Calculated properties

We ran MEAM (force field) on Rh (rhodium) (No. 225) (under 20 GPa pressure) and found that its cell volume per atom is 12.9 Å³ per atom. Experiment gives Rh (Fm-3m) at ambient pressure a volume of 13.75 Å³/atom (diffraction).
When Hf2TaC2N (No. 164) is calculated with DFT (r2SCAN), the cell volume per atom is 11.7 Å³ per atom.
We ran DFT-PBE on B2 BePd (Pm-3m) and found that its cell volume per atom is 11.3 Å³ per atom. In the lab, it shows a volume of 11.13 Å³/atom (diffraction).
When purple plague (AuAl2) is calculated with PET-OMAD-S (machine-learned potential), the cell volume per atom is 18.0 Å³ per atom. Measurements on AuAl2 (Fm-3m) find a volume of 18.00 Å³/atom (diffraction).
When Mg2Si (magnesium silicide) (No. 225) (-1.6% uniaxial strain parallel to [111]) is calculated with DFT-PBE, the cell volume per atom is 21.6 Å³ per atom. Experimentally, unstrained Mg2Si (Fm-3m) has a volume of 21.34 Å³/atom (diffraction).
We ran PET-OMAD-S (machine-learned potential) on AlB2-type zirconium diboride and found that its cell volume per atom is 10.1 Å³ per atom. In the lab, it shows a volume of 10.18 Å³/atom (diffraction).
We ran WC on LiZnP (F-43m) and found that its cell volume per atom is 15.5 Å³ per atom. In experiments on LiZnP (F-43m), the volume is 16.08 Å³/atom (diffraction).
We ran DFT-PBEsol on MgZn2SSe2 (No. 119) and found that its cell volume per atom is 22.4 Å³ per atom.
We ran DFT (LDA) on defect chalcopyrite cadmium aluminum selenide (No. 82) and found that its cell volume per atom is 24.3 Å³ per atom. Measurements on it find a volume of 25.20 Å³/atom (diffraction).
When SrMg2N2 (No. 164) is calculated with MS2, the cell volume per atom is 14.3 Å³ per atom.
When zinc-blende boron arsenide is calculated with PBE+D4, the cell volume per atom is 13.5 Å³ per atom. In experiments on it, the volume is 13.63 Å³/atom (diffraction).
When anti-CdI2-type tantalum hemicarbide (under 6 GPa pressure) is calculated with DFT (r2SCAN), the cell volume per atom is 13.5 Å³ per atom. Experiment gives Ta2C (P-3m1) at ambient pressure a volume of 13.77 Å³/atom (293 K, diffraction).
When YTiSn (No. 129) is calculated with PET-OMat-S (machine-learned potential), the cell volume per atom is 24.2 Å³ per atom.
When AlB2-type magnesium diboride ((11-20) plane strained biaxially by -2.4%) is calculated with PET-OMat-S (machine-learned potential), the cell volume per atom is 9.2 Å³ per atom. Experimentally, unstrained MgB2 (P6/mmm) has a volume of 9.68 Å³/atom (diffraction).
When ordered Cd0.5Zn0.5S (No. 156) is calculated with rSCAN, the cell volume per atom is 22.2 Å³ per atom.
We ran DFT (r2SCAN) on cubic rhenium trioxide (No. 221) and found that its cell volume per atom is 13.1 Å³ per atom. In experiments on ReO3 (Pm-3m), the volume is 13.02 Å³/atom (diffraction).
When K2S (Fm-3m) (+3% uniaxial strain along [111]) is calculated with DFT-PBE, the cell volume per atom is 35.2 Å³ per atom. Experimentally, unstrained K2S (Fm-3m) has a volume of 33.65 Å³/atom (diffraction).
When rock-salt strontium telluride (No. 225) is calculated with DFT-PBEsol, the cell volume per atom is 36.0 Å³ per atom.
We ran PBE+D3(BJ) on Mg2ZnO3 (No. 139) and found that its cell volume per atom is 9.5 Å³ per atom.
We ran DFT-PBEsol on fluorite-type AuGa2 (+2.4% uniaxial strain parallel to [001]) and found that its cell volume per atom is 18.8 Å³ per atom. Experiment gives unstrained AuGa2 (Fm-3m) a volume of 18.57 Å³/atom (diffraction).
When Ba3Sr (Fm-3m) is calculated with DFT-PBEsol, the cell volume per atom is 56.3 Å³ per atom.
We ran DFT-PBE on In2GaN3 (No. 164) and found that its cell volume per atom is 11.9 Å³ per atom.
When ScIrSi3 (No. 107) is calculated with AM05, the cell volume per atom is 16.0 Å³ per atom.
When rock-salt NbC (Fm-3m) (at 2.5 GPa) is calculated with PET-OMAD-S (machine-learned potential), the cell volume per atom is 10.9 Å³ per atom. In the lab, NbC (Fm-3m) at ambient pressure shows a volume of 11.16 Å³/atom (diffraction).